Formula; Space group; System; Functional; Remark; Result; observed
h-boron nitride; No. 194; interstitial molybdenum (Mo_i); r2SCAN+rVV10 with HSE06 band edges; a lower state may be missing; "zero phonon line (electron capture at charge +1) 2.80 eV; relaxation energy (electron capture at charge +1) 0.28 eV; mean phonon energy (electron capture at charge +1) 129 meV; lower bound on the Huang Rhys factor (electron capture at charge +1) 2.2; classical barrier to nonradiative capture (electron capture at charge +1) 5.66 eV; emission width at 300 K (electron capture at charge +1) 0.45 eV"; -
InSb; F-43m; intrinsic stacking fault on (111); r2SCAN; -; "fault energy 33.8 mJ/m²; fault energy before relaxation 34.5 mJ/m²"; -
Th2S3-type dititanium trioxide; -; -; rev-vdW-DF2; -; volume 9.0 Å³/atom; Ti2O3 (R-3c): volume 10.44 Å³/atom (diffraction)
gas-phase dissociative ionization e⁻ + LaCl3(SMe2) → LaCl2(SMe2)⁺ + Cl + 2 e⁻; -; -; r2SCAN-D4//ωB97X-D3(BJ); not checked against measurements; thermochemical threshold energy at 0 K 10.57 eV; -
Ge4Se3S; No. 2; interstitial carbon (C_i), ordered alloy, at the chemical-potential limit that minimizes the defect formation energy, μ_C = 0 eV referenced to the element; r2SCAN+rVV10 with HSE06 band edges; "a lower state may be missing; the defect may not keep this charge in a larger cell; not checked against measurements"; formation energy with Fermi level at valence band top (charge +3) 3.89 eV; -
hafnon (hafnium(IV) silicate); -; silicon–oxygen divacancy (VSi–VO), charge -1, spin 1/2, about C1 symmetry, nucleus: Hf with 8 O at 2.05 to 2.27 Å, 2.05 Å from the atom with the most spin; r2SCAN on HSE06 geometries; "this charge is never the stable one; the isotropic part lacks core polarization"; "isotropic ¹⁷⁷Hf hyperfine coupling a -8.31 MHz; axial ¹⁷⁷Hf hyperfine coupling b (A∥ = a + 2b) 2.70 MHz"; -
a-Ga-Zn-O (cation ratio Ga:Zn = 1:2); -; "Zn atom (bonded to 4 O; 3.75 Å from the defect) at an O vacancy holding one H (charge -1; as H on metal; the missing O was bonded to 2 Ga and 2 Zn; nearest metals Ga at 1.8 Å, Zn at 2.6 Å, Zn at 2.8 Å, Zn at 3.3 Å and Zn at 3.4 Å)"; r2SCAN; "not checked against measurements; a learned potential made the glass; metals trap two of the electrons, and in HSE06 such forms are almost never as stable as charge +1; includes a lasting rearrangement of the glass; without the cell's charged background, about 0.2 eV higher per unit of positive charge; with the core hole its sign may differ"; "initial-state Zn 1s binding-energy shift (relative to its element's mean in the defect-free film) -0.38 eV; initial-state Zn 1s binding-energy shift (relative to the same atom without the defect) -0.09 eV"; -
hydrogen in-diffusion at Ru(10-10); -; starting at the energetically preferred surface site and ending at the preferred site in the first 2.15 Å below the surface, 1.4 H atoms/nm²; BEEF-vdW on rescaled rev-vdW-DF2 geometries; -; overall barrier (without zero-point energy) 1.13 eV; -